Within r²SCAN, Ru5Pt2Si2Ge2 (space group P3m1) (at 10 GPa) is found to have an a of 4.034 angstrom, a c of 11.10 angstrom, a D_calc of 11.64 g/cm³, an average nearest-neighbour interatomic distance of 2.451 angstrom, a d_min(Pt–first shell) of 2.537 angstrom and a longest Pt–neighbour distance in the first coordination sphere of 3.082 angstrom.
Within r²SCAN, trigonal ordered In2.5Al0.5N2Sb (space group P3m1) is found to have a D_calc of 6.247 g/cm³, an average nearest-neighbour interatomic distance of 2.204 angstrom, an a of 3.353 angstrom, a c of 24.60 angstrom and an average nearest-neighbor distance at the 4-coordinate Sb site of 3.232 angstrom.
cubic Co2ZrMg (space group Fm-3m) was studied in r2SCAN+SOC, where its DOS near EF (about ±0.2 eV) equals 0.294 states/eV per atom.
Within HSE, Hg3Zn3Se4Te2 (space group Cm) (+1.6% biaxial strain in the (100) plane) is found to have a longest Te–neighbour distance in the first coordination sphere of 2.809 angstrom and a strain component in the direction normal to (100) of -1.633 %.
Within r2SCAN+D3(BJ), TaSn2SSe5 (space group P3m1) (-2.25% biaxial strain in the (0001) plane) is found to have a strain component in the direction normal to (0001) of 1.432 %.
β-CrPO4 (space group Cmcm) (spins alternating (010) planes) was studied in WC (remark: doubtful: it includes the strain energy of another functional's geometry), where its energy relative to the FM-initialized state equals -6.58 meV per Cr atom.
Within PBEsol+SOC, orthorhombic AuUCsTe3 (space group Cmcm) is found to have a DOS near EF (about ±0.4 eV) of 0.939 states/eV per atom, a highest spin moment of any atom of 1.750 μB and a magnitude of the largest atomic orbital magnetic moment of 2.717 μB.
CrPt2In (space group P4/mmm) was studied in r²SCAN, where its B0 equals 174 GPa.
rocksalt YN (space group Fm-3m) ((111) biaxial strain, ε = -1.5%) was studied in WC (remark: doubtful: the gap is so narrow that the bands may be crossed or inverted), where its calculated band-gap energy equals 0.0 eV. In the lab, unstrained YN (Fm-3m) shows a band gap of 1.5 eV.
LaNa3S3 (space group R-3) was studied in GGA-PBEsol, where its V/N equals 25 Å³ per atom.
Within MACE-MPA-0 (machine-learned potential), orthorhombic Mo2VTiN2 (space group Amm2) is found to have a V/N of 12 Å³ per atom.
triclinic ordered HgGeP0.5As1.5 (space group P1) was studied in r²SCAN, where its formation energy equals 0.0 eV atom⁻¹.
monoclinic C6F4I2 (space group P2_1/c) was studied in rVV10, where its V/N equals 17 Å³ per atom. Measurements on it find a volume of 17.39 Å³/atom (180 K, diffraction).
Within HSE, tetragonal NiCoTi2 (space group I4/mmm) is found to have a calculated band-gap energy of 0.0 eV.
Within r²SCAN, cubic NbSrO3 is found to have a DOS near EF (about ±0.2 eV) of 0.241 states/eV per atom.
Within PET-OMat-S (machine-learned potential), rhombohedral ordered In0.6Al0.4P (space group R3m) is found to have a formation energy of -0.4 eV atom⁻¹.
tetragonal Mn3Fe5 (space group I4/mmm) was studied in SCAN+rVV10 (remark: doubtful), where its DOS near EF (about ±0.2 eV) equals 0.639 states/eV per atom, its spin polarization around the Fermi energy equals -15.85 % and its highest spin moment of any atom equals 3.089 μB.
KSnAs (space group P63mc) (-1% biaxial strain in the (10-10) plane) was studied in GGA-PBEsol, where its direction-averaged hole mass mh (harmonic mean) equals 0.303 m_0, its E(ε) − E(0) equals 1.099 meV atom⁻¹ and its mean in-plane stress σ∥ (positive = tensile) equals -0.557 GPa.
HfGaS2 (space group R-3m) was studied in MACE-MPA-0 (machine-learned potential), where its formation energy equals -1.0 eV atom⁻¹.
Within HSE06+D3, cubic Xe (space group Fm-3m) (fcc (A1) input geometry) is found to have a calculated band-gap energy of 7.4 eV. Experimentally, Xe (solid, Fm-3m) has a band gap of 9.33 eV.
Within HISS, tetragonal RbCl2 (space group I4/mmm) ((110)-plane biaxial strain: +3%, cell clamped out of plane) (remark: doubtful) is found to have a direction-averaged hole mass mh (harmonic mean) of 1.898 m_0.
Within HSE, Pb5Sn3 (space group P4/mmm) (remark: doubtful) is found to have a DOS near EF (about ±0.2 eV) of 0.369 states/eV per atom.
Within r²SCAN, monoclinic CdSnSSe (space group P2/m) ((001)-plane biaxial strain: -2.4%, cell clamped out of plane) is found to have an average nearest-neighbour interatomic distance of 2.794 angstrom, a d_min(Cd–first shell) of 2.753 angstrom and a longest Cd–neighbour distance in the first coordination sphere of 2.807 angstrom.
Within rSCAN, cubic SnAlNi (space group F-43m) is found to have a DOS near EF (about ±0.2 eV) of 0.324 states/eV per atom and a mean Fermi speed of 9.906 10⁵ m/s.
Within HSE, VO2(R) ([110], [001] shear strain component = +3.38%) (remark: doubtful: the cells may be in different spin or electronic states, so their differences needn't come from the stated change) is found to have a highest spin moment of any atom of 0.910 μB.
trigonal Ga2PdPt3Lu2 (space group P3m1) was studied in HISS, where its DOS near EF (about ±0.2 eV) equals 0.415 states/eV per atom.
rhombohedral Zn2SbTi3O8 (space group R-3m) ((10-10) biaxial strain, ε = +1%) was studied in r2SCAN+SOC, where its DOS near EF (about ±0.4 eV) equals 0.361 states/eV per atom.
Within PET-OMat-S (machine-learned potential), PdNiAu6 (space group I4/mmm) is found to have a B0 of 144 GPa.
hexagonal SbB2N3 (space group P6_3/m) was studied in rVV10, where its V/N equals 12 Å³ per atom.
tetragonal Cu3Ag5 (space group I4mm) (uniaxially strained by -1% along [100]) was studied in r²SCAN, where its DOS near EF (about ±0.2 eV) equals 0.248 states/eV per atom, its E(ε) − E(0) equals 0.286 meV atom⁻¹ and its longitudinal stress in uniaxial tension (+) or compression (−) equals -0.700 GPa.
tetragonal Ni5HfY4 (space group P4/mmm) was studied in MACE-MPA-0 (machine-learned potential), where its B0 equals 84 GPa.
Within vdW-DF-cx, monoclinic ZnN3 (space group P2_1/c) is found to have a V/N of 13 Å³ per atom.